Calculations on Np4O3S (Pm-3m) with DFT (PBEsol) yield a mean atomic volume of 15.3 Å^3/atom.
With r2SCAN meta-GGA, we obtain for Ta3Ru2Al (P4/mmm) a mean atomic volume of 16.2 Å^3/atom.
Calculations on ZnSbTe2Cl (C2/m) with PET-MAD-S 1.6 (machine-learned potential) yield a mean atomic volume of 29.3 Å^3/atom.
Calculations on Ni2O5Y2 (P42/m) with LDA+U yield a mean atomic volume of 10.7 Å^3/atom.
Calculations on CSSe2Tl2 (Cc) with r2SCAN meta-GGA yield a mean atomic volume of 27.3 Å^3/atom.
With r2SCAN-L, we obtain for AgNb (Pm-3m) a mean atomic volume of 18.0 Å^3/atom.
With B3LYP, we obtain for AuORb (I4/mmm) a mean atomic volume of 25.9 Å^3/atom.
With PET-OMat-S (machine-learned potential), we obtain for CoFe6Pd5 (Immm) a mean atomic volume of 13.4 Å^3/atom.
Calculations on Fe2VZn3 (P4/mmm) with r2SCAN meta-GGA yield a mean atomic volume of 12.8 Å^3/atom.
Calculations on cubic mercuric fluoride with MACE-MPA-0+D3(BJ) (machine-learned potential) yield a mean atomic volume of 14.9 Å^3/atom. Experiment gives it a volume of 14.17 Å³/atom (diffraction).
With PET-MAD-S 1.6 (machine-learned potential), we obtain for CuGaSc (Pnma) a mean atomic volume of 16.4 Å^3/atom.
With DFT-LDA, we obtain for F5Ni (C2/c) a mean atomic volume of 9.5 Å^3/atom.
With vdW-DF, we obtain for bromine monochloride (BrCl) (Cmcm) a mean atomic volume of 33.3 Å^3/atom.
With PET-OMat-S (machine-learned potential), we obtain for C6Hf2Nb3Ti (C2/m) a mean atomic volume of 11.6 Å^3/atom.
With r2SCAN meta-GGA, we obtain for ordered Pd3Se0.5S0.5 (Amm2) a mean atomic volume of 16.3 Å^3/atom.
Calculations on BaAgZn2Pb (Imm2) with PET-MAD-S 1.6 (machine-learned potential) yield a mean atomic volume of 25.4 Å^3/atom.
With r2SCAN+rVV10, we obtain for Nb2WMo (P4/mmm) a mean atomic volume of 16.6 Å^3/atom.
Calculations on In5SbTe9 (P31m) with r2SCAN+D3(BJ) yield a mean atomic volume of 32.1 Å^3/atom.
With DFT (PBEsol), we obtain for ZrIrAlGa (Cmc21) a mean atomic volume of 16.6 Å^3/atom.
Calculations on Au3Pd4 (C2/m) with PET-OMAD-S (machine-learned potential) yield a mean atomic volume of 15.5 Å^3/atom.
With HSE06 hybrid DFT, we obtain for AuGaSe2 (P42/m) a mean atomic volume of 34.1 Å^3/atom.
Calculations on ordered GaP0.5Sb0.25As0.25 (Pm) with HSE06 hybrid DFT yield a mean atomic volume of 22.9 Å^3/atom.
With DFT (PBEsol), we obtain for AgLiLu2Te4 (P2/m) a mean atomic volume of 26.4 Å^3/atom.
Calculations on Cd2S2Se3TeZn4 (Cm) with PET-MAD-S 1.6 (machine-learned potential) yield a mean atomic volume of 24.5 Å^3/atom.
With r2SCAN meta-GGA, we obtain for Ga3BP4 (Amm2) a mean atomic volume of 19.0 Å^3/atom.
Calculations on LiCdInTe2Se (P1) with MACE-MPA-0 (machine-learned potential) yield a mean atomic volume of 32.1 Å^3/atom.
Calculations on hcp Co (P63/mmc) with r2SCAN meta-GGA yield a mean atomic volume of 10.6 Å^3/atom. When it is measured, the volume is 11.07 Å³/atom (diffraction).
Calculations on Ni3Ta (Fmmm) with r2SCAN meta-GGA yield a mean atomic volume of 12.0 Å^3/atom. In the lab, Ni3Ta (Pmmn) shows a volume of 12.22 Å³/atom (diffraction).
With BEEF-vdW, we obtain for Zr3Ti3N (P1) a mean atomic volume of 18.1 Å^3/atom.
Calculations on ordered Na0.75Li0.25N3 (C2/m) with DFT (PBEsol) yield a mean atomic volume of 13.3 Å^3/atom.
Calculations on hexagonal delafossite CuO2Y with SevenNet-l3i5 (machine-learned potential) yield a mean atomic volume of 15.7 Å^3/atom.
With r2SCAN meta-GGA, we obtain for Al2Cu2Pt3Ru (Fmmm) a mean atomic volume of 13.5 Å^3/atom.